Simulation summary

tetragonal Ag$_2$MgSiS$_4$ (space group I$\bar{4}$2m, tetragonal)
functional: PET-OMAD-S (machine-learned potential)
formation energy: -0.7 eV per atom

monoclinic AlInO$_3$ (space group C2/m, monoclinic)
functional: HSE06+D3(BJ)
formation energy: -2.3 eV per atom

hexagonal V$_3$Zr$_3$SiAs$_2$ (space group P$\bar{6}$2m, hexagonal), on the lattice of Zr3Ti3SiAs2
functional: PBEsol
density of states within about 0.2 eV of the Fermi level: 0.801 states/eV per atom
spin polarisation near the Fermi level: 49.20 %
largest spin moment on one atom: 0.960 μB

rhombohedral AsGa$_2$Al$_2$N$_5$ (space group R3m, rhombohedral)
functional: HSE06
formation energy: -0.5 eV per atom

RbKAu2SeS (space group Amm2), -0.5% biaxial strain in the (001) plane
functional: TPSSh
computed band gap: 2.6 eV

delafossite InAgO$_2$, +2.4% uniaxial strain along [1-100]
functional: r2SCAN
remark: without LO-TO splitting
highest zone-center phonon: 607 cm⁻¹
measured: unstrained InAgO2 (3-layer polytype, R-3m): highest zone-centre phonon 614 cm⁻¹ (powder, Raman)

tetragonal AuMoHf$_2$ (space group P4/mmm, tetragonal)
functional: PBEsol
remark: without LO-TO splitting
highest zone-center phonon: 198 cm⁻¹

Sn2Ge2SSe3 (space group Pm)
functional: rev-vdW-DF2
lowest optical phonon at the zone centre (negative if imaginary): 27.35 cm⁻¹